Calculated properties

Ba₂YTaO₆ in C2/m was studied in DFT (r2SCAN), where its calculated smallest valence-to-conduction band gap at the same k-point equals 4.075 eV. In the lab, Ba2YTaO6 (Fm-3m) shows a band gap of 4.6 eV (powder, diffuse reflectance).

Within DFT (r2SCAN), Ba3Sc2Cu2O5S2 in I4/mmm (-2.25% uniaxial strain along [001], other dimensions held) is found to have a calculated smallest valence-to-conduction band gap at the same k-point of 1.984 eV. Experiment gives unstrained Ba3Sc2Cu2O5S2 (I4/mmm) a band gap of 3.27 eV (powder, diffuse reflectance).

Within hybrid DFT (HSE06), Al3P2As in C222 is found to have a calculated smallest valence-to-conduction band gap at the same k-point of 2.190 eV.

Within TASK, LaBiAl₂O₆ in Imm2 (+1.5% strain applied along the [100] axis) is found to have a calculated smallest valence-to-conduction band gap at the same k-point of 4.914 eV.

Within hybrid DFT (HSE06), CuHg₂InSe₄ in I4̄ (+1% biaxial strain in (001), no Poisson relaxation) is found to have a calculated smallest valence-to-conduction band gap at the same k-point of 0.246 eV, a total energy per atom referenced to zero strain of 1.951 meV per atom and an average in-plane stress (σxx + σyy)/2 (tensile > 0) of 1.131 GPa.

ordered AlAs₀.₅Sb₀.₅ in P3m1 (under biaxial strain of -1% in the (0001) plane) was studied in hybrid DFT (HSE06), where its calculated smallest valence-to-conduction band gap at the same k-point equals 1.042 eV.

Within N12, MgTlBiCl₆ in P312 (under biaxial strain of -1.2% in the (112̄0) plane) is found to have a calculated smallest valence-to-conduction band gap at the same k-point of 3.693 eV.

Within hybrid DFT (HSE06), ordered Mg₀.₂₅Zn₀.₇₅O in Cmmm (-1.2% strain applied along the [100] axis) is found to have a calculated smallest valence-to-conduction band gap at the same k-point of 3.198 eV. As measured, Mg0.25Zn0.75O (alloy, wurtzite, P63mc) has a band gap of 3.8 eV (film, 300 K, optical absorption).

Within DFT-PBEsol, NaBrF₂ in P6₃/mmc (lattice fixed to that of NaClF₂) is found to have a calculated smallest valence-to-conduction band gap at the same k-point of 1.583 eV.

Within PBE0-1/3, SrCO₃ in R3m ([0001] axis strained by +1.5%, remaining dimensions unchanged) is found to have a calculated smallest valence-to-conduction band gap at the same k-point of 7.983 eV, a total energy per atom referenced to zero strain of 0.164 meV per atom and a longitudinal stress in uniaxial tension (+) or compression (−) of 0.809 GPa.

RbMgScCl₆ in P312 was studied in DFT (r2SCAN), where its calculated smallest valence-to-conduction band gap at the same k-point equals 4.627 eV.

Within hybrid DFT (HSE06), bixbyite In₂O₃ (under biaxial strain of +1.5% in the (111) plane) is found to have a calculated smallest valence-to-conduction band gap at the same k-point of 2.500 eV. As measured, unstrained In2O3 (cubic bixbyite, Ia-3) has a band gap of 2.7 eV (single crystal, photoemission).